MACE-MPA-0 (machine-learned potential) run on Ta2MoSi6 [I4/mmm] (remark: without LO-TO splitting) finished: top zone-centre optical mode = 378 cm^-1
DFT-r2SCAN run on wurtzite SiGe [P63mc, hexagonal] (remark: without LO-TO splitting) finished: top zone-centre optical mode = 413 cm^-1 [experimental value: Si0.5Ge0.5 (diamond-type random alloy, Fd-3m): highest zone-centre phonon = 490 cm⁻¹ (film, 300 K, Raman scattering)]
MACE-MPA-0 (machine-learned potential) run on cubic Ba2PbTiO6 [Fm-3m, cubic] (remark: without LO-TO splitting) finished: top zone-centre optical mode = 691 cm^-1
PET-OMAD-S (machine-learned potential) run on trigonal TiMoN2 [P-3m1, trigonal], keeping the ZrMoN2 lattice (remark: without LO-TO splitting) finished: top zone-centre optical mode = 479 cm^-1
PET-OMat-S (machine-learned potential) run on tetragonal ScInAlN3 [P4mm, tetragonal] (remark: without LO-TO splitting) finished: top zone-centre optical mode = 746 cm^-1
DFT-PBEsol run on hexagonal WN2 (tungsten dinitride) [P-6m2, hexagonal], ε_[1-100] = +2%, uniaxial (remark: without LO-TO splitting) finished: top zone-centre optical mode = 1084 cm^-1
DFT-r2SCAN run on diamond (carbon) (remark: without LO-TO splitting) finished: top zone-centre optical mode = 1323 cm^-1 [experimental value: highest zone-centre phonon = 1332 cm⁻¹ (diamond, single crystal, T2g, Raman)]
PBE+D3(BJ) run on GaAs (gallium(III) arsenide), +3% biaxial strain in (001), no Poisson relaxation (remark: without LO-TO splitting) finished: top zone-centre optical mode = 260 cm^-1 [experimental value: unstrained GaAs (F-43m): highest zone-centre phonon = 267.5 cm⁻¹ (zone-centre TO phonon)]
SevenNet-l3i5 (machine-learned potential) run on orthorhombic Na2PdBr3Cl [Amm2, orthorhombic] (remark: without LO-TO splitting) finished: top zone-centre optical mode = 294 cm^-1
MACE-MPA-0 (machine-learned potential) run on tetragonal W6RhPt [P4/mmm, tetragonal] (remark: without LO-TO splitting) finished: top zone-centre optical mode = 119 cm^-1
DFT-r2SCAN run on ZrS2 (zirconium(IV) sulfide), 2D slab, +4.8% in-plane uniaxial strain perpendicular to the shortest lattice vector (remark: without LO-TO splitting) finished: top zone-centre optical mode = 333 cm^-1
PBE+D3(BJ) run on rhombohedral BiSbSTe2 [R3m, rhombohedral], biaxial ε_∥ = -1%, (0001) plane (remark: without LO-TO splitting) finished: top zone-centre optical mode = 209 cm^-1